Calculated properties

PET-OMAD-S (machine-learned potential) gives monoclinic SnSi4Ge2C (Pm, No. 6) (-1% equibiaxial strain in (001)) an energy relative to the unstrained cell of 2.064 meV/atom and a mean in-plane stress, positive in tension of -1.663 GPa. v2-sregTM predicts that hexagonal SrCaNI (P63mc, No. 186) (remark: doubtful) has a hole mass (harmonic mean over directions) of 4.908 m_e. PET-MAD-S 1.6+D3(BJ) (machine-learned potential) predicts that KAsTe2 (R3m) has a lowest optical phonon at the zone centre (negative if imaginary) of 64.40 cm⁻¹. SevenNet-0 (machine-learned potential) predicts that rhombohedral Ga3AlAs2Sb2 (R3m, No. 160) has a lowest optical phonon at the zone centre (negative if imaginary) of 38.20 cm⁻¹. r²SCAN predicts that rhombohedral Ge2MnSe4 (R-3m, No. 166) (remark: doubtful: it includes the strain energy of another functional's geometry) has an energy of formation of -0.41 eV per atom. MACE-MPA-0 (machine-learned potential) gives tetragonal MgNi2Al (P4/mmm, No. 123) (uniaxial [110] strain of +2.25%) an energy relative to the unstrained cell of 2.661 meV/atom and a uniaxial stress, positive in tension of 2.943 GPa. HSEsol predicts that orthorhombic Al2In2PAsSb2 (Fmm2, No. 42) (uniaxial [100] strain of -2%) has a computed smallest direct gap of 0.758 eV, an energy relative to the unstrained cell of 3.157 meV/atom and a uniaxial stress, positive in tension of -1.873 GPa. GGA-PBEsol predicts that monoclinic TlAsF4 (C2, No. 5) (remark: without LO-TO splitting) has a top optical phonon of 593 cm⁻¹. HSE gives triclinic Sn3Pb5O12 (P1, No. 1) (+1% equibiaxial strain in (001)) a computed smallest direct gap of 1.771 eV. GGA-PBEsol gives tetragonal Ti2CoAl8 (P4/mmm, No. 123) (keeping the Zr2CoAl8 lattice) a resistivity from phonons at 300 K (in the basal plane) of 18.83 μΩ cm, a resistivity from phonons at 300 K (along c) of 45.25 μΩ cm, an electron-phonon coupling constant λ of 0.339 and an electrons' mean free path at 300 K of 7.984 nm. MACE-MPA-0+D3(BJ) (machine-learned potential) predicts that tetragonal Au2BrI (P42cm, No. 101) has a volume of 30.1 Å³ per atom. GGA-PBEsol predicts that cubic La2CuSi (Fm-3m, No. 225) has an energy of formation of -0.36 eV per atom. PET-OMat-S (machine-learned potential) predicts that TiNb2Pt (P42/mmc) has an energy of formation of -0.50 eV per atom. rev-vdW-DF2 predicts that monoclinic AlBN2 (Pm, No. 6) (+3.6% equibiaxial strain in (100)) has a computed smallest direct gap of 3.120 eV. In the lab, AuIn2 (Fm-3m) shows a formation enthalpy of -18 kcal/mol (298.15 K). r²SCAN predicts that tetragonal AuIn2 (I4/mcm, No. 140) has an energy of formation of -0.19 eV per atom. PET-OMat-S (machine-learned potential) gives cubic Cr2Co (Fd-3m, No. 227) a lowest optical phonon at the zone centre (negative if imaginary) of 127.9 cm⁻¹. r²SCAN gives tetragonal cadmium gallate (CdGa2O4) (P-42m, No. 111) (+1.2% equibiaxial strain in (001)) a strain normal to the (001) plane of -1.157 %. r²SCAN predicts that AuCd-type NbPt (remark: without LO-TO splitting) has a top optical phonon of 208 cm⁻¹. r²SCAN predicts that cubic MgHf3N4 (Pm-3m, No. 221) has a volume of 11.3 Å³ per atom. As measured, Sc2RuIn (P4/mmm) at ambient pressure has a volume of 19.23 Å³/atom (293 K, diffraction). MS2 gives Sc2RuIn (P4/mmm) (at 3 GPa) a volume of 18.7 Å³ per atom. r²SCAN gives trigonal MgYAu2Cd2 (P-3m1, No. 164) an energy of formation of -0.53 eV per atom. r²SCAN predicts that orthorhombic Mg3CaO4 (Pmmm, No. 47) has a volume of 10.5 Å³ per atom. HSE predicts that tetragonal Ti2CoIr2CuGa2 (P-4m2, No. 115) has a computed band gap of 0.00 eV. GGA-PBEsol predicts that YZrC2 (P4/mmm) has a bulk modulus of 179 GPa.